Pd2Te (#62); r2SCAN meta-GGA; G: 16 GPa; Young's modulus E: 47 GPa
MgAl2S4 (#166); r2SCAN meta-GGA; atomic volume: 21.1 Å^3/atom; vs measured: MgAl2S4 (Pnma): volume 19.10 Å³/atom (diffraction)
OsVTe3 (P21/m), (100) surface; r2SCAN+rVV10; work function φ: 4.37 eV
GdAlF6 (#225); r2SCAN meta-GGA (remark: the magnetic order is undecided); magnetic moment: 0.88 μB per atom
NaPH2 (#15), start: r²SCAN; G₀W₀@r2SCAN; lowest direct QP gap from one-shot GW starting from r2SCAN: 4.27 eV; G₀W₀/r²SCAN gap difference Eg(direct) − Eg(fundamental): 0.12 eV
joséite-B (Bi4Te2S); r2SCAN+D4; magnetic moment: 0.00 μB per atom
CuGaSe2 (P-4m2); HSE06 hybrid DFT; calculated VBM–CBM gap: 0.95 eV; vs measured: CuGaSe2 (chalcopyrite, I-42d): band gap 1.68 eV (300 K)
Ba2Pd9Sb3 (#15); r2SCAN meta-GGA; magnetic moment: 0.00 μB per atom
Ag2CdSnSe2S2 (#5), interstitial hydrogen atom; the study of a defect in HSE06 (with r2SCAN+rVV10's lattice and size correction); formation energy of interstitial H⁺ at the valence band maximum (HSE06, relative to H2 gas): 0.47 eV
V3Co (Pm-3n), (100) surface, no spin; r2SCAN meta-GGA; surface energy σ: 3.20 J/m2
211 MAX phase Ta2AlC(0001); r2SCAN meta-GGA (remark: on the Al side of (0001), next to Al); DFT-r2SCAN energy of side-by-side H2O dissociation products: -1.90 eV
antiperovskite Ni3CdN; r2SCAN meta-GGA; bulk modulus B: 203 GPa